CdPbO3 (Pm-3m) by DFT (PBEsol) → mean atomic volume 14.6 Å^3/atom
ordered In0.5Sc0.25Al0.25N (Pm, #6) by PET-OMat-S (machine-learned potential) → mean atomic volume 14.2 Å^3/atom
TlInNP (R3m), at 3 GPa by SevenNet-l3i5 (machine-learned potential) → mean atomic volume 20.7 Å^3/atom
ordered Sn0.1Si0.4Ge0.5 (I-4, #82) by r2SCAN meta-GGA → mean atomic volume 22.5 Å^3/atom
CoMg (P-6m2, #187) by MACE-MPA-0 (machine-learned potential) → mean atomic volume 14.4 Å^3/atom; vs experiment: CoMg (Fd-3m): volume 15.57 Å³/atom (diffraction)
B2 HfOs, (111) in-plane biaxial strain of +1% by MACE-MPA-0 (machine-learned potential) → mean atomic volume 17.4 Å^3/atom; vs experiment: unstrained HfOs (Pm-3m): volume 16.99 Å³/atom (diffraction)
GaAlBN3 (P3m1) by DFT-LDA → mean atomic volume 9.1 Å^3/atom
ZnPtAs2 (R3m) by DFT (PBEsol) → mean atomic volume 21.6 Å^3/atom
ordered Mg0.8Zn0.2O (C2/m, #12) by MACE-MPA-0 (machine-learned potential) → mean atomic volume 9.7 Å^3/atom
BiPTe2 (P3m1, #156) by r2SCAN+rVV10 → mean atomic volume 29.0 Å^3/atom
ordered Ga0.8Al0.2Sb (R3m, #160) by PET-MAD-S 1.6 (machine-learned potential) → mean atomic volume 29.0 Å^3/atom
Ag2O3 (Fdd2, #43) by PET-OMat-S+D3(BJ) (machine-learned potential) → mean atomic volume 12.5 Å^3/atom; vs experiment: volume 12.36 Å³/atom (diffraction)
AgMoO3 (Pm-3m, #221) by DFT (PBE) → mean atomic volume 12.1 Å^3/atom
ordered Cd0.5Zn0.5S (R3m, #160) by PET-MAD-S 1.6 (machine-learned potential) → mean atomic volume 22.4 Å^3/atom
AgAsNF (R3m, #160) by PBE+D3(BJ) → mean atomic volume 13.5 Å^3/atom
CuTiO2 (R-3m, #166), (0001) in-plane biaxial strain of +1.5% by DFT (PBEsol) → mean atomic volume 11.2 Å^3/atom
Cu3AsS4 (P-43m, #215) by DFT (PBE) → mean atomic volume 23.6 Å^3/atom; vs experiment: Cu3AsS4 (Pmn21): volume 18.46 Å³/atom (diffraction)
ordered W0.5Mo0.5Se1.5Te0.5 (P3m1, #156), -0.75% [1-100] uniaxial strain by DFT-LDA → mean atomic volume 20.3 Å^3/atom
Y3Sc4GaN8 (Pmmm, #47), -2% [100] uniaxial strain by r2SCAN meta-GGA → mean atomic volume 12.3 Å^3/atom
GaAlN2 (P3m1) by SevenNet-l3i5 (machine-learned potential) → mean atomic volume 11.2 Å^3/atom
NbTaCSi (R3m, #160), pressure: 5 GPa by r2SCAN meta-GGA → mean atomic volume 13.8 Å^3/atom
K2W3O9 (P-3m1, #164), -1% [11-20] uniaxial strain by MACE-MPA-0 (machine-learned potential) → mean atomic volume 13.4 Å^3/atom
ordered InAs0.5Sb0.5 (R3m, #160) by DFT-LDA → mean atomic volume 30.6 Å^3/atom
ordered In0.75Al0.25P0.75As0.25 (R3m, #160) by PET-MAD-S 1.6 (machine-learned potential) → mean atomic volume 24.9 Å^3/atom